Calculated properties

C1 Ge1 Si2 [P3m1], (11-20) slab, 8.7 Å thick by RPBE => electron affinity 4.23 eV
MgO, (001) film, about 10 Å thick by DFT-PBEsol => electron affinity 1.59 eV
monoclinic sodium hydroxide, (010) slab, 8.4 Å thick by PBE+D3 => electron affinity 1.11 eV
wurtzite cadmium telluride, (11-20) slab, 9.2 Å thick by SCAN => electron affinity 3.73 eV [expt.: CdTe (cubic, F-43m): electron affinity = 4.4 eV]
rhombohedral Bi [R-3m], (11-20) surface, 6.9 Å film by DFT-PBE => electron affinity 4.28 eV
Cd2 Hg3 Se2 Te3 [Cm], (010) slab, 9.2 Å thick by PBE+D4 => electron affinity 4.13 eV
hexagonal diamond silicon, (0001) slab, d_slab = 12.7 Å, hydrogen termination by DFT-PBE => electron affinity 3.81 eV
sodium zinc antimonide [P4/nmm], (100) slab, 8.8 Å thick by DFT (LDA) => electron affinity 3.10 eV
Ga2S3 [R-3], (11-20) surface, 9.3 Å film by DFT-r2SCAN (remark: doubtful: the cells may differ in a second way, such as a distortion that only some of them made, so their differences needn't come from the stated change) => electron affinity 5.14 eV
ilmenite-type LiNbO3 [R-3], (0001) surface, 18.9 Å film by HSE06@PBE => electron affinity 1.99 eV [expt.: LiNbO3 (R3c): electron affinity = 1.5 eV]
wurtzite zinc oxide [P6_3mc], (10-10) slab, 11.4 Å thick by PW91 => electron affinity 4.95 eV [expt.: electron affinity = 4.6 eV ((10-10) face)]
ZnTe [F-43m], (110) surface, 6.4 Å film by DFT-PBE => electron affinity 3.47 eV [expt.: ZnTe (F-43m): electron affinity = 3.5 eV (approximate value)]
Al2PSb [R3m], (11-20) surface, 10.3 Å film by DFT-HSE06 => electron affinity 4.41 eV
Al3 Ga1 O6 [R-3], (11-20) slab, 4.8 Å thick by PBE0@PBE => electron affinity 3.19 eV
aluminum oxychloride [Pmmn], ultrathin sheet, 3-layer slab by DFT (LDA) => electron affinity 2.50 eV
bismuth tellurochloride [P6_3mc], ultrathin sheet, thickness 1 layer by HSE06@PBE (remark: doubtful) => electron affinity 4.69 eV
zinc-blende silicon carbide, (110) slab, d_slab = 9.2 Å, hydrogen termination by DFT-r2SCAN => electron affinity 2.86 eV
antimony trisulfide [C2/m], ultrathin sheet, 2-layer slab by PBEsol+D3(BJ) => electron affinity 4.90 eV
chalcopyrite copper gallium diselenide, (110) slab, 4.0 Å thick by r2SCAN+D3(BJ) => electron affinity 3.47 eV [expt.: CuGaSe2 (I-42d): electron affinity = 4 eV]
thortveitite-type indium germanate [C2/m], (110) slab, 15.9 Å thick by DFT (LDA) => electron affinity 6.33 eV
P2 Pb2 S7 [C2], (001) slab, 21.8 Å thick by HSE06@PBE => electron affinity 3.51 eV
S1 Se1 Ti1, ultrathin sheet by DFT-PBE => electron affinity 5.77 eV
corundum-type indium sulfide, (0001) slab, 11.7 Å thick by DFT-PBEsol => electron affinity 5.94 eV
Ge1 Si1 [Pnma], (100) slab, d_slab = 13.1 Å, hydrogen termination by DFT-r2SCAN => electron affinity 3.72 eV